First-principles data

UFeGa₅ in No. 123 by r²SCAN (remark: doubtful) → volume per atom 17.5 Å^3/atom
SrCu₂Ga₂ in No. 129 by BEEF-vdW (remark: doubtful: it includes the strain energy of another functional's geometry) → formation energy from the elements -0.28 eV/atom
RbBeP in No. 194 by HSE06 → unit-cell edge length a 3.753 angstrom, lattice constant c 10.99 angstrom, density 3.109 g/cc, mean distance to the closest neighbouring atom 2.611 angstrom
Zn₂TiO₄ in No. 91 by HSE06 → formation energy from the elements -2.28 eV/atom [expt.: formation enthalpy = -1649.8 kJ/mol, or -2.4427 eV/atom (tetragonal, 298 K)]
Al2B4As3PSb2 in Cm by PBEsol → calculated Eg (direct) 0.494 eV
Hf₂V₃N₅ in No. 187 by PBEsol → formation energy from the elements -1.32 eV/atom
Pb₆S₂SeTe₃ in No. 47 by r²SCAN → volume per atom 31.5 Å^3/atom
Cd₃Zn₃S₂Te₄ in No. 156 by SCAN+rVV10 → formation energy from the elements -0.51 eV/atom
Zr₃SSe₃Te₂ in No. 156, ε_biax = +2.4% in the (0001) plane by SCAN (remark: doubtful: the gap is so narrow that the bands may be crossed or inverted) → calculated Eg (direct) 0.259 eV
Cs₂CeI₆ in No. 164 by HSE06 (remark: doubtful: it includes the strain energy of another functional's geometry) → formation energy from the elements -1.62 eV/atom
MnAu₄Zn₃ in No. 139 by MACE-MPA-0 (machine-learned potential) → C44 46.07 GPa, isotropic Poisson ratio (VRH) 0.422, longitudinal sound speed in the polycrystalline material 3.292 km/s, polycrystalline shear wave velocity 1.208 km/s, ΘD (elastic) 161.0 K
InBrI₂ in No. 2, under 4 GPa pressure by GLLB-SC → calculated Eg 1.59 eV
Nb₃Ir₄Ge₄ in No. 71 by AM05 (remark: doubtful: it includes the strain energy of another functional's geometry) → formation energy from the elements -0.35 eV/atom
Hf₅Fe in No. 12 by SevenNet-l3i5 (machine-learned potential) → bulk elastic modulus 111 GPa
MnIr₂Al₃ in No. 123, -3.6% biaxial strain in (110), no Poisson relaxation by PBEsol+DMFT → largest persistent d-electron local moment in the paramagnet 1.290 Bohr magnetons, max. instantaneous d moment 2.168 Bohr magnetons, QP mass enhancement 2.453
B2 PdAl, +1% uniaxial deformation along [111], cell otherwise fixed by r2SCAN+rVV10 → electronic density of states near the Fermi level (within about 0.2 eV) 0.300 states/eV per atom, mean carrier speed at the Fermi energy 10.98 10⁵ m/s, E(ε) − E(0) 1.282 meV/atom, uniaxial tensile stress (negative in compression) 2.967 GPa
Pt2Cu3Ga2 in R3m, +1.5% uniaxial strain along [0001] by PBEsol → electronic density of states near the Fermi level (within about 0.2 eV) 0.407 states/eV per atom, E(ε) − E(0) 1.905 meV/atom, uniaxial tensile stress (negative in compression) 3.011 GPa
CdTiO3 in Pna21, -2.25% biaxial strain in the (010) plane by PBEsol → E(ε) − E(0) 10.73 meV/atom, average in-plane stress (σxx + σyy)/2 (tensile > 0) -7.320 GPa
RhNiAgIn₃ in No. 38 by r²SCAN → volume per atom 17.1 Å^3/atom
ordered MgS₀.₁₂₅Se₀.₈₇₅ in No. 156, ε_biax = -3% in the (0001) plane by PET-OMat-S (machine-learned potential) → volume per atom 25.6 Å^3/atom
Xe in Im-3m by HSE06+D3 → calculated Eg 7.38 eV [expt.: Xe (Fm-3m): band gap = 9.3 eV (exciton series limit in absorption and reflection)]
MoCr₃Al₂C₂ in No. 156, +1% biaxial strain in (101̄0), no Poisson relaxation by r²SCAN → electronic density of states near the Fermi level (within about 0.2 eV) 0.706 states/eV per atom, E(ε) − E(0) 3.587 meV/atom, average in-plane stress (σxx + σyy)/2 (tensile > 0) 4.786 GPa
alpha-KrF₂ by vdW-DF2 → volume per atom 19.3 Å^3/atom
Ti₂Ta₂Ru₂Co₃Ni₃ in No. 8 by MACE-MPA-0 (machine-learned potential) → volume per atom 13.4 Å^3/atom